Calculated properties

yttrium scandium selenide (YScSe) [P4/nmm, No. 129], under biaxial strain of -1.6% in the (001) plane by MACE-MPA-0 (machine-learned potential) → volume 21.6 Å³ per atom
intermetallic TiNi [P4/nmm, No. 129] by r2SCAN meta-GGA → lattice constant a 3.087 Å, lattice constant c 5.642 Å, density 6.581 g/cm³, mean distance to the nearest neighbour 2.482 Å, shortest distance from Ni to another atom 2.482 Å [experimental value: TiNi (phase not stated): density = 6.5 g/cm³ (shape-memory alloy)]
Sc3AlO6 [R3], at 9 GPa by r2SCAN meta-GGA → lattice constant a 5.152 Å, lattice constant c 13.58 Å, density 4.117 g/cm³, mean distance to the nearest neighbour 1.945 Å, mean distance from the Sc site to its 6 nearest neighbours 2.104 Å
ErSeBr [Pmmn, No. 59] by HSE06+D3(BJ) (remark: not the ground state; doubtful) → mean electron effective mass 5.95 electron masses
yttrium cobalt silver oxide (Y₂CoAgO₆) [R3̄, No. 148] by PET-OMat-S (machine-learned potential) → bulk modulus 100 GPa
NaLa2TaO6 [P21/c] by DFT (PBEsol) (remark: doubtful) → hole mass (harmonic mean over directions) 2.950 m_e
magnesium cadmium zinc selenide (MgCd₂ZnSe₄) [P4̄2m, No. 111] by GAM → elastic Debye temperature 215.6 K
chalcopyrite CdSiAs₂, uniaxial [001] strain of +1% by HSE06 hybrid DFT → computed band gap 1.48 eV [experimental value: unstrained CdSiAs2 (I-42d): band gap = 1.6 eV]
NiCo2Ga3 [P4/mmm] by r2SCAN meta-GGA → volume 11.7 Å³ per atom
FeCo15Ni4 [P4/mmm], at 7.5 GPa by r2SCAN meta-GGA → change in volume -3.563 %
stannite Cu₂ZnSiS₄, under biaxial strain of +1.6% in the (110) plane by DFT-LDA → computed band gap 1.04 eV [experimental value: unstrained Cu2ZnSiS4 (α, orthorhombic): band gap = 3.04 eV]
intermetallic AuIn₂ [Pnma, No. 62], (001) biaxial strain, ε∥ = -3%, ε⊥ = 0 by OFR2 → density of states within about 0.4 eV of the Fermi level 0.372 states/eV per atom
intermetallic PuIn₃ [P4/mmm, No. 123], (001) biaxial strain, ε∥ = +2.4%, ε⊥ = 0 by PET-OMat-S (machine-learned potential) (remark: not the ground state) → energy relative to the unstrained cell 10.23 meV/atom, mean in-plane stress, positive in tension 2.524 GPa
intermetallic Ta₂MoCo₈Ni [P3m1, No. 156] by r2SCAN meta-GGA → net magnetic moment 1.16 μB per atom
barium strontium zirconium oxide (BaSr₃Zr₄O₁₂) [Amm2, No. 38] by SG4 (remark: doubtful) → hole mass (harmonic mean over directions) 2.001 m_e
rhenium cobalt germanide (ReCo₂Ge) [Fm3̄m, No. 225] by DFT-LDA → density of states within about 0.2 eV of the Fermi level 1.973 states/eV per atom, mean Fermi velocity 1.627 10⁵ m/s, spin polarisation near the Fermi level -33.76 %, largest spin moment on one atom 0.644 μB
Y₂O₂Te [I4/mmm, No. 139], under biaxial strain of +2% in the (110) plane by rSCAN (remark: doubtful) → mean electron effective mass 1.63 electron masses
Co₃GeTe₄ [I4̄2m, No. 121], ferromagnetic by DFT-LDA → density of states within about 0.4 eV of the Fermi level 1.201 states/eV per atom, spin polarisation near the Fermi level -57.91 %, largest spin moment on one atom 1.741 μB
barium calcium scandium oxide (BaCa₂Sc₄O₉) [R3̄m, No. 166] by r2SCAN meta-GGA → density 4.036 g/cm³, mean distance to the nearest neighbour 2.147 Å, lattice constant a 5.703 Å, lattice constant c 23.72 Å, mean distance from the Ca site to its 3 nearest neighbours 2.404 Å
silver zinc telluride (AgZnTe₂) [I4̄2d, No. 122], uniaxial [110] strain of -1.5% by HSE06 hybrid DFT → computed band gap 0.00 eV
intermetallic Fe₂Co₅Ni [I4/mmm, No. 139], uniaxial [001] strain of -3% by DFT (PBEsol) → energy relative to the unstrained cell 4.096 meV/atom, uniaxial stress, positive in tension -3.731 GPa
zirconium tin sulfide (Zr₄SnS₁₀) [C2/m, No. 12] by rev-vdW-DF2 → computed band gap 0.55 eV
intermetallic TiMnIrSn [F4̄3m, No. 216] by r2SCAN meta-GGA → elastic constant C44 120.5 GPa, Poisson's ratio (Hill average) 0.280, longitudinal speed of sound in a polycrystal 5.635 km/s, transverse speed of sound in a polycrystal 3.113 km/s, elastic Debye temperature 419.6 K
CsMnO2 [Fd-3m] by HSE06 hybrid DFT → density of states within about 0.2 eV of the Fermi level 0.228 states/eV per atom, spin polarisation near the Fermi level 100 %, largest spin moment on one atom 3.534 μB